Computed values

compound & symmetry & system & method & result & observed \\
\hline
SnGaSrH & P3m1 & - & PBEsol & arithmetic mean of the Voigt and Reuss shear moduli 33.88 GPa; VRH-averaged elastic modulus E 80.95 GPa; stiffness matrix element C11 117.7 GPa; stiffness matrix element C12 29.60 GPa; stiffness matrix element C13 20.20 GPa & - \\
ordered InSb0.5P0.5 & P-4m2 & - & PBEsol & arithmetic mean of the Voigt and Reuss shear moduli 24.60 GPa; VRH-averaged elastic modulus E 63.82 GPa; maximum phonon frequency at Γ (simulation cell) 283.8 cm-1; ΔH_mix relative to InP (F-43m) and InSb (F-43m) 49.33 meV/atom; Poisson's ratio (Voigt–Reuss–Hill average) 0.297; longitudinal wave velocity of the polycrystalline aggregate 4.000 km/s & - \\
full-Heusler Ga2IrLi & - & at 6 GPa & PET-OMAD-S (machine-learned potential) & arithmetic mean of the Voigt and Reuss shear moduli 36.82 GPa; VRH-averaged elastic modulus E 102.4 GPa; stiffness matrix element C11 166.1 GPa; stiffness matrix element C12 151.7 GPa; stiffness matrix element C44 91.09 GPa; Poisson's ratio (Voigt–Reuss–Hill average) 0.391 & - \\
defect chalcopyrite CdAl2Se4 & I-4 & - & PET-OMAD-S (machine-learned potential) & arithmetic mean of the Voigt and Reuss shear moduli 19.91 GPa; VRH-averaged elastic modulus E 50.38 GPa; stiffness matrix element C11 53.32 GPa; stiffness matrix element C12 22.58 GPa; stiffness matrix element C13 29.56 GPa; stiffness matrix element C33 52.10 GPa & - \\
cubic boron arsenide & F-43m & at 5 GPa & PBEsol & arithmetic mean of the Voigt and Reuss shear moduli 135.3 GPa; VRH-averaged elastic modulus E 316.3 GPa; stiffness matrix element C11 300.5 GPa; stiffness matrix element C12 88.57 GPa; stiffness matrix element C44 159.3 GPa & BAs (F-43m) at ambient pressure: C11 291 GPa (single crystal, 295 K, picosecond interferometry); BAs (cubic, F-43m) at ambient pressure: Young's modulus 388 GPa (single crystal), C44 149 GPa (single crystal, 298 K); BAs (zinc blende, F-43m) at ambient pressure: shear modulus 128 GPa (single crystal, from measured elastic constants), C12 79.5 GPa (single crystal, from C11 and literature bulk modulus) \\
gallium nitride & - & - & PBEsol & arithmetic mean of the Voigt and Reuss shear moduli 108.2 GPa; VRH-averaged elastic modulus E 272.5 GPa; stiffness matrix element C11 346.2 GPa; stiffness matrix element C12 127.4 GPa; stiffness matrix element C13 91.80 GPa & shear modulus 118 GPa, Young's modulus 320 GPa, C11 390 GPa (wurtzite, single crystal, bulk), C12 145 GPa (wurtzite), C13 108 GPa (wurtzite) \\
rock-salt rubidium bromide & Fm-3m & - & PBEsol & arithmetic mean of the Voigt and Reuss shear moduli 6.95 GPa; VRH-averaged elastic modulus E 17.88 GPa; stiffness matrix element C11 33.53 GPa; stiffness matrix element C12 4.16 GPa; stiffness matrix element C44 3.99 GPa; maximum phonon frequency at Γ (simulation cell) 89.72 cm-1 & shear modulus 6.5 GPa (298 K, Hill average of single-crystal elastic constants, ultrasonic), Young's modulus 16.71 GPa (NaCl structure, polycrystal, 298 K, Voigt-Reuss-Hill average of single-crystal constants, from single-crystal elastic constants), C11 31.4 GPa (NaCl type, single crystal, 298 K), C12 4.8 GPa (single crystal), C44 3.8 GPa (cubic, single crystal, 300 K) \\
lithium fluoride & - & at 5 GPa & PBE & arithmetic mean of the Voigt and Reuss shear moduli 57.92 GPa; VRH-averaged elastic modulus E 142.4 GPa; stiffness matrix element C11 151.6 GPa; stiffness matrix element C12 55.51 GPa; stiffness matrix element C44 65.62 GPa & LiF (Fm-3m) at ambient pressure: Young's modulus 110 GPa, C12 42 GPa (300 K), C44 63.5 GPa (293 K); LiF (rock salt, Fm-3m) at ambient pressure: shear modulus 48.98 GPa (298 K, adiabatic, Hill average from single-crystal constants, ultrasonic pulse); LiF (rocksalt, Fm-3m) at ambient pressure: C11 112 GPa \\
HgBaO2 & R-3m & -1.5% biaxial strain in the (0001) plane & PBEsol & arithmetic mean of the Voigt and Reuss shear moduli 11.20 GPa; VRH-averaged elastic modulus E 31.51 GPa; stiffness matrix element C11 65.74 GPa; stiffness matrix element C12 34.74 GPa; stiffness matrix element C13 49.86 GPa & - \\
ScBaGeH & P-6m2 & - & PET-OMAD-S (machine-learned potential) & arithmetic mean of the Voigt and Reuss shear moduli 28.29 GPa; VRH-averaged elastic modulus E 70.56 GPa; Poisson's ratio (Voigt–Reuss–Hill average) 0.247; longitudinal wave velocity of the polycrystalline aggregate 4.186 km/s; speed of sound (shear waves, polycrystal) 2.426 km/s; Debye temperature from elastic constants 285.6 K & - \\
RuTi & Pm-3m & on the lattice of HfRu & SevenNet-0 (machine-learned potential) & arithmetic mean of the Voigt and Reuss shear moduli 16.43 GPa; VRH-averaged elastic modulus E 46.88 GPa; stiffness matrix element C11 160.5 GPa; stiffness matrix element C12 80.13 GPa; stiffness matrix element C44 8.11 GPa; Poisson's ratio (Voigt–Reuss–Hill average) 0.427 & - \\
ordered Sc0.5Al0.5N & P-4m2 & -1.6% biaxial strain in the (001) plane & PBEsol & arithmetic mean of the Voigt and Reuss shear moduli 53.13 GPa; VRH-averaged elastic modulus E 144.9 GPa; stiffness matrix element C11 315.2 GPa; stiffness matrix element C12 61.44 GPa; stiffness matrix element C13 146.1 GPa & - \\